Computed values

compound & space group & theory & remark & atomic volume [Å^3/atom] & lab value \\
\hline
Y2ZnGa & P4/mmm & GGA-PBEsol & - & 21.9 & - \\
monoclinic TiTa$_{2}$C$_{3}$ & C2/m & HSE12 & - & 10.6 & - \\
orthorhombic rubidium iodate (RbIO$_{3}$) & Pmn2$_{1}$ & PBEsol+D3(BJ) & - & 16.9 & RbIO3 (Pm-3m): volume = 18.47 Å³/atom (diffraction) \\
rhombohedral Na$_{3}$AuS$_{2}$ & R$\bar{3}$c & WC & - & 23.4 & volume = 23.31 Å³/atom (diffraction) \\
cubic potassium hexafluorotantalate (KTaF$_{6}$) & Fm$\bar{3}$m & PET-MAD-S 1.6 (machine-learned potential) & - & 23.5 & - \\
tetragonal Hf$_{3}$PdAg$_{2}$ & P4/mmm & PET-OMat-S (machine-learned potential) & doubtful: it relaxed to a cell whose proportions differ from the given one's by over 8% & 19.3 & - \\
monoclinic Ac$_{2}$YTl$_{3}$Te$_{6}$ & C2/m & HSE06 hybrid DFT & - & 38.8 & - \\
orthorhombic Hf$_{3}$GeO$_{8}$ & Pmmm & SevenNet-0 (machine-learned potential) & - & 12.0 & - \\